Simulation summary

According to DFT (LDA), Sn2GeSi (space group P3m1) has an E_form of 0.11 eV per atom. At the DFT-PBE level, ZrVSi2 (space group Pmc21) shows an E_form of -0.56 eV per atom. At the DFT-PBE level, HfMo2N3 (space group Immm) shows an E_form of -0.74 eV per atom. According to vdW-DF, HfZrS4 (space group P-4m2) has an E_form of -1.65 eV per atom. At the DFT-PBE level, HfZr2GeO8 (space group P-4m2) shows an E_form of -2.86 eV per atom. At the revPBE level, Lu6ZnSnC2 (space group P4/mmm) (remark: doubtful: it includes the strain energy of another functional's geometry) shows an E_form of -0.50 eV per atom. According to PBE+U, Gd2RuAgO6 (space group P21/c) has an E_form of -2.48 eV per atom. At the PET-OMAD-S (machine-learned potential) level, pyrargyrite (Ag3SbS3) shows an E_form of -0.13 eV per atom. Experimentally, it has a formation enthalpy of -141 kJ/mol, or -0.2088 eV/atom (powder, 298 K, EMF with solid electrolyte). At the DFT-PBE level, Ge3Sb4 (space group P63/m) (remark: doubtful) shows an E_form of 0.25 eV per atom. According to DFT (LDA), WTaC2 (space group P4/mmm) has an E_form of -0.23 eV per atom. According to DFT-PBE, TaNbP2 (space group P-6m2) has an E_form of -0.60 eV per atom. At the PET-OMat-S (machine-learned potential) level, Li2NiCl4 (space group Cmmm) shows an E_form of -1.47 eV per atom.